AlB2-type B₂Sc, uniaxially strained by +1.5% along [0001] | r2SCAN | average volume per atom 10 Å³/atom [expt.: unstrained B2Sc (P6/mmm): volume = 10.08 Å³/atom (diffraction)]
Au₂KNaTe₂ (Amm2, no. 38) | r2SCAN | average volume per atom 33 Å³/atom
Cd₂STe₂Zn (P3m1, no. 156) | LDA | average volume per atom 28 Å³/atom
BeCdS₄Zn₂ (R3m, no. 160) | r2SCAN+D3(BJ)-ATM+SOC | average volume per atom 19 Å³/atom
I₆LuSb (C2, no. 5) | HSE06+D3(BJ) | average volume per atom 39 Å³/atom
CdCN2 (I-42d), -0.75% biaxial strain in the (100) plane | r2SCAN | average volume per atom 17 Å³/atom [expt.: unstrained CdCN2 (R-3m): volume = 13.10 Å³/atom (diffraction)]
As₃Mn₂P₅ (P1, no. 1) | PET-OMat-S (machine-learned potential) | average volume per atom 16 Å³/atom
Cd₂OTe (P-4m2, no. 115) | PET-OMat-S (machine-learned potential) | average volume per atom 25 Å³/atom
Ru₂TaZr (Fm-3m, no. 225) | optB88-vdW | average volume per atom 17 Å³/atom
Al₄InP₅ (R3m, no. 160), under an applied pressure of 4.5 GPa | Hartree-Fock | average volume per atom 21 Å³/atom
BiGe₂SbSe₅ (Cm, no. 8) | r2SCAN | average volume per atom 28 Å³/atom
CuNiTe (F-43m, no. 216) | r2SCAN | average volume per atom 16 Å³/atom